DFT results

crystal, symmetry, case, method, remark, result, experimental value
tetragonal VMgPBr, P4/mmm, "neutral P vacancy (Vac_P), 32-atom cell", PW91, doubtful, electronic density of states near the Fermi level (within about 0.4 eV) 0.601 states/eV per atom, -
rhombohedral CdCaC₂O₆, R3̄, -, HSE06@PBE, -, calculated largest spacing between adjacent energy levels near the Fermi level 5.516 eV; calculated HOMO-LUMO gap 5.516 eV, -
delafossite InAgO₂, R3̄m, "Mg substituting for Ag (Mg_Ag), 1 in 7", GGA-PBEsol, -, ΔE_sub -2.43 eV, -
trigonal PtSeS, P3m1, -, rSCAN, -, electronic density of states near the Fermi level (within about 0.4 eV) 0.101 states/eV per atom, -
orthorhombic Ge₅Si, Imm2, "(100)-oriented surface, 4.0 Å film, hydrogen-capped", r²SCAN, -, electron affinity χ 2.97 eV, -
monoclinic AlGa₃As₃Sb, Cm, "(010)-oriented surface, 6.1 Å film", GGA-PBEsol, -, electron affinity χ 4.91 eV, -
TaN, -, "(11-20) film, about 7 Å thick, with Nb for the outermost Ta", GGA-PBE, -, electronic density of states near the Fermi level (within about 0.2 eV) 0.532 states/eV per atom, -
tetragonal Zr₂CaPbO₆, I4̄2m, -, r²SCAN, -, heat of formation -3.16 eV/atom, -
trigonal V₂Tl₄O₇, P3̄m1, -, r²SCAN, -, V/N 18.3 A^3/atom, "volume = 18.17 Å³/atom (293 K, diffraction)"
rhombohedral AlGaO₃, R3c, -, GGA-PBEsol, -, Hill-averaged shear modulus GH 123.0 GPa; Young's modulus E in the Hill approximation 313.1 GPa; elastic stiffness constant C11 427.1 GPa; elastic stiffness constant C12 168.3 GPa; elastic stiffness constant C13 123.1 GPa; elastic stiffness constant C33 391.9 GPa, -
orthorhombic Ta₂MgO₆, Amm2, -, r²SCAN, -, compression modulus 63 GPa, "Ta2MgO6 (P42/mnm): bulk modulus = 205.8 GPa (powder, high-pressure synchrotron X-ray diffraction)"
cubic InNaCs₂Cl₆, Fm3̄m, "(110)-oriented surface, 14.8 Å film", GGA-PBEsol, -, surface energy γ 0.20 J m-2, -
KF, -, "(110) film, about 11 Å thick, with Ag for the outermost K", GGA-PBEsol, -, ionization energy 6.33 eV, -
orthorhombic PtTiSiGe, Pmc2₁, "(010)-oriented surface, 19.6 Å film", GGA-PBE, -, mean nearest-neighbour distance 2.511 Å; film thickness measured between the outermost atomic centers 18.03 Å; minimum nearest-neighbour distance 2.369 Å, -
tetragonal ZrSiTe, P4/nmm, "freestanding sheet, 2 layers", r²SCAN+D3(BJ), -, mean nearest-neighbour distance 2.777 Å; vertical distance between the top and bottom atoms 16.91 Å; average interlayer spacing 9.882 Å, -
hexagonal MoZrN₂, P6̄m2, "(112̄0)-oriented surface, 7.4 Å film", PET-OMat-S (machine-learned potential), -, surface energy γ 1.82 J m-2, -